Calculations on Mo1 O8 V2 [C2/m] with DFT (r2SCAN) yield an electron effective mass of 0.23 m_e.
With r2SCAN+U, we obtain for Fe4(OH)12·H2O [P1] an energy above hull of 42 meV/atom and a density of 3.27 g/cm³.
With DFT (r2SCAN), we obtain for CaMgSi2 [Pnma] a plasma frequency of 2.14 eV, a rms Fermi velocity of 4.42 ×10⁵ m/s, a resistivity times mean free path of 51.2 ×10⁻¹⁶ Ω m², a lowest plasma frequency of 2.06 eV, a highest plasma frequency of 2.22 eV and a resistivity times mean free path along best axis of 44.5 ×10⁻¹⁶ Ω m².
Measurements on C18H10S2 (P21/c) find a volume of 10.55 Å³/atom (120 K, diffraction). Calculations on C18H10S2 [P21/c] with r2SCAN+rVV10 yield a volume of 10 Å³/atom.
With DFT (r2SCAN), we obtain for Co8 Cr1 Zr3 [R3m] a volume of 14 Å³/atom.
Calculations on F8 Hg1 O2 V2 [P-1] with r2SCAN with spin–orbit coupling yield a valence spin splitting of 0.00 meV, a valence spin splitting coefficient α of 0.00 eV Å, a conduction spin splitting of 0.00 meV and a conduction spin splitting coefficient α of 0.00 eV Å.
With DFT (r2SCAN), we obtain for Mn2 Rh9 Zn1 [P4/mmm] a field gradient Vzz (Mn) of -0.40 ×10²¹ V/m², a field gradient's asymmetry (Mn) of 0.02, a quadrupole coupling size (Mn) of 3.19 MHz, a highest NQR line (Mn) of 0.957 MHz, a field gradient Vzz (Zn) of 0.31 ×10²¹ V/m² and a field gradient's asymmetry (Zn) of 0.24.
Calculations on Cu2 O2 Tl1 [Imma] with r2SCAN+U yield a mean Bader charge (Tl) of 0.65 e, a mean Bader charge (Cu) of 0.81 e and a mean Bader charge (O) of -1.13 e.